First-principles data

monoclinic Al4Co4NbTaTi2 in Cm, -3% biaxial strain in the (001) plane by PET-OMat-S (machine-learned potential) -> volume 14 Å³/atom
C15b Ni4LuMg by HSEsol -> density of states within about 0.2 eV of the Fermi level 0.379 states/eV per atom
tetragonal WLuBa2O6 in P4/mmm, -1% uniaxial strain along [100] by MACE-MPA-0 (machine-learned potential) -> energy relative to the unstrained cell 0.983 meV/atom, uniaxial stress, positive in tension -2.113 GPa
tetragonal SiO2 (silicon(IV) oxide) in I4_1/amd, started as I41/amd by non-SCC DFTB (tight binding) -> volume 19 Å³/atom; vs measured: SiO2 (P3121): volume 12.56 Å³/atom (diffraction)
cubic Fe11Si5 in Pm-3m by MACE-MPA-0 (machine-learned potential) -> energy of formation -0.3 eV/atom
rhombohedral Sc2S3 (discandium trisulfide) in R-3m by TASK -> median energy of the optical transitions 5.565 eV
Hg2Cd3Se3Te2 in R3m by DFT-PBEsol -> energy of formation -0.3 eV/atom
orthorhombic Pt4ScMgGe2 in Amm2 by DFT-PBEsol -> energy of formation -0.8 eV/atom
WZ gallium monoarsenide, +1.5% biaxial strain in the (11-20) plane by GFN1-xTB (tight binding) -> energy relative to the unstrained cell 3.773 meV/atom, mean in-plane stress, positive in tension 1.660 GPa
monoclinic Li2SOH2 in Pm by DFT-HSE06 -> volume 12 Å³/atom
rhombohedral Ba2NCl in R-3m by AM05 -> mean electron mass 0.58 m_e
hexagonal PuCl3 (plutonium(III) chloride) in P6_3/m by DFT-r2SCAN (remark: doubtful: it includes the strain energy of another functional's geometry) -> energy of formation -2.4 eV/atom; vs measured: formation enthalpy -959.8 kJ/mol (solution calorimetry)
orthorhombic Al5MoTi6 in Cmmm by DFT-PBEsol (remark: without LO-TO splitting) -> top optical phonon 365 cm-1
rhombohedral Pd2Nb3Ti3 in R32 by MS0 -> volume 16 Å³/atom
monoclinic Ni4MnCo in Pm by PET-OMat-S (machine-learned potential) -> shear modulus (Hill average) 77.98 GPa, Young's modulus (Hill average) 197.6 GPa, Poisson's ratio (Hill average) 0.267, longitudinal speed of sound in a polycrystal 5.319 km/s, transverse speed of sound in a polycrystal 2.999 km/s, elastic Debye temperature 444.9 K
tetragonal CS2 (carbon bisulfide) in P4_2/mnm by RPA@r2SCAN -> energy of formation 0.2 eV/atom